[PBEsol] SnSi2O6 [C2] (remark: without LO-TO splitting): top zone-centre optical mode = 1059 cm^-1
[PBEsol] Ga2Al2PSb3 [C2], lattice parameters set to Ga2Al2AsSb3 values: B0 = 52 GPa
[rVV10] C11H12FIN4O3 [P1], at 0.5 GPa (remark: without LO-TO splitting): top zone-centre optical mode = 3541 cm^-1
[WC] VFeCoGa [F-43m], uniaxial strain ∥ [001]: -1.6%: DOS near EF (about ±0.2 eV) = 0.794 states/eV per atom, average electron speed at the Fermi level = 1.490 10⁵ m/s, near-EF spin polarization = 81.23 %, largest local magnetic moment (spin contribution) = 0.547 μB
[evGW0@r2SCAN] HfTi7O16 [P1], uniaxial strain ∥ [001]: -2%: computed energy gap = 4.16 eV
[rev-vdW-DF2] TiMo2TaS8 [P-6m2], uniaxial strain ∥ [1-100]: +0.8%: volume per atom = 18.6 A^3/atom
[r²SCAN] C15 ScNi2, at 10 GPa: a-axis length = 6.725 Å, volumetric mass density = 7.090 g cm⁻³, mean nearest-neighbor separation = 2.514 Å, smallest first-neighbour distance of nickel = 2.378 Å, maximum distance from Ni to its first-shell neighbors = 2.378 Å, volume change = -5.580 %; vs experiment: ScNi2 (Fd-3m) at ambient pressure: a = 6.926 Å (diffraction)
[r²SCAN] TaMo7 [P4/mmm], uniaxial strain ∥ [110]: -2.4%: strain energy Es = 12.39 meV atom⁻¹, longitudinal stress in uniaxial tension (+) or compression (−) = -10.38 GPa
[AM05] Co6PtPd [Fm-3m]: DOS near EF (about ±0.2 eV) = 1.161 states/eV per atom, near-EF spin polarization = -73.62 %, largest local magnetic moment (spin contribution) = 1.672 μB
[PET-OMAD-S (machine-learned potential)] Tl2S [P-3m1]: B0 = 20 GPa
[r²SCAN] Ti6ZnSn [P4/mmm], uniaxial strain ∥ [001]: -2%: a-axis length = 4.096 Å, cell parameter along the c axis = 16.13 Å, volumetric mass density = 5.784 g cm⁻³, mean nearest-neighbor separation = 2.848 Å, smallest first-neighbour distance of zinc = 2.815 Å, maximum distance from Zn to its first-shell neighbors = 2.896 Å
[MACE-MPA-0 (machine-learned potential)] DySH [P-6m2] (remark: without LO-TO splitting): top zone-centre optical mode = 1200 cm^-1